At the DFT-HSE06 level, CdZnGe<sub>2</sub>P<sub>4</sub> in I-4, #82 shows a theoretical band gap E<sub>g</sub> of 1.86 eV.

According to DFT-r2SCAN, InIr<sub>2</sub>O<sub>6</sub> in P2<sub>1</sub>/m, #11 has a theoretical band gap E<sub>g</sub> of 0.11 eV.

According to DFT-HSE06, NaInS2 in R-3m has a theoretical band gap E<sub>g</sub> of 2.81 eV. Experimentally, it has a band gap of 2.3 eV.

At the DFT-HSE06 level, Ag<sub>2</sub>InGaSe<sub>4</sub> in I-4, #82 shows a theoretical band gap E<sub>g</sub> of 1.19 eV. As measured, AgGa0.5In0.5Se2 (alloy, I-42d) has a band gap of 1.4 eV (optical transmission edge).

At the DFT-HSE06 level, Ga<sub>2</sub>SnO<sub>4</sub> in Ama2, #40 shows a theoretical band gap E<sub>g</sub> of 4.16 eV.

At the DFT-HSE06 level, Ca<sub>3</sub>N<sub>2</sub> in Ia-3, #206 shows a theoretical band gap E<sub>g</sub> of 2.08 eV. As measured, it has a band gap of 1.55 eV (α, anti-bixbyite).

At the DFT-HSE06 level, Ga<sub>3</sub>VO<sub>7</sub> in R3m, #160 shows a theoretical band gap E<sub>g</sub> of 5.00 eV.

According to rev-vdW-DF2, Cu2Zn in P-3m1 has a theoretical band gap E<sub>g</sub> of 0.00 eV.

At the r²SCAN+U level, Fe<sub>2</sub>Ga<sub>2</sub>Sb<sub>2</sub>O<sub>9</sub> in Pbam, #55 shows a theoretical band gap E<sub>g</sub> of 2.16 eV.

According to DFT-r2SCAN, Sr<sub>2</sub>Rh<sub>12</sub>Bi<sub>7</sub> in P-6, #174 has a theoretical band gap E<sub>g</sub> of 0.00 eV.

At the DFT-HSE06 level, AgAuCl<sub>4</sub> in C2/c, #15 shows a theoretical band gap E<sub>g</sub> of 1.72 eV.

At the DFT-HSE06 level, Hg<sub>3</sub>V<sub>2</sub>O<sub>8</sub> in Cmce, #64 shows a theoretical band gap E<sub>g</sub> of 3.43 eV.

According to DFT-HSE06, Cs<sub>2</sub>TiO<sub>3</sub> in Cmcm, #63 has a theoretical band gap E<sub>g</sub> of 5.01 eV.

According to DFT-HSE06, AgAsO<sub>4</sub> in C2/c, #15 has a theoretical band gap E<sub>g</sub> of 2.82 eV.

At the GW (G0W0 from r²SCAN) level, ZnBeSi<sub>2</sub>N<sub>4</sub> in Pc, #7 (start: r²SCAN) shows a theoretical band gap E<sub>g</sub> of 6.55 eV.

At the rev-vdW-DF2 level, α-CF4 in C2/c shows a theoretical band gap E<sub>g</sub> of 9.15 eV.